{"compound": "PTa", "space_group": "I4₁md", "measured": "highest zone-centre phonon 411 cm⁻¹ (single crystal, Raman at room temperature)", "method": "DFT-HSE06", "remark": "without LO-TO splitting", "top optical phonon [cm⁻¹]": 417}
{"compound": "AuCs₅O₂Te", "space_group": "P4/mmm", "method": "SevenNet-l3i5 (machine-learned potential)", "remark": "without LO-TO splitting", "top optical phonon [cm⁻¹]": 521}
{"compound": "ordered Ge₀.₅Si₀.₅O₂", "space_group": "Cmmm", "system": "-2% biaxial strain in the (001) plane", "method": "DFT-r2SCAN", "remark": "without LO-TO splitting", "top optical phonon [cm⁻¹]": 949}
{"compound": "LaLuO3", "space_group": "P63/mmc", "method": "SevenNet-0+D3(BJ) (machine-learned potential)", "remark": "without LO-TO splitting", "top optical phonon [cm⁻¹]": 578}
{"compound": "CdZn6S7", "space_group": "R3m", "method": "Stillinger-Weber (force field)", "remark": "without LO-TO splitting", "top optical phonon [cm⁻¹]": 466}
{"compound": "Cd₂HgSSe₂", "space_group": "P3m1", "method": "DFT-r2SCAN", "remark": "without LO-TO splitting", "top optical phonon [cm⁻¹]": 264}
{"compound": "AgCNSe", "space_group": "Pnnm", "method": "DFT-PBEsol", "remark": "without LO-TO splitting", "top optical phonon [cm⁻¹]": 2167}
{"compound": "Ni₂Si₂Y", "space_group": "I4/mmm", "method": "DFT-PBEsol", "remark": "without LO-TO splitting", "top optical phonon [cm⁻¹]": 402}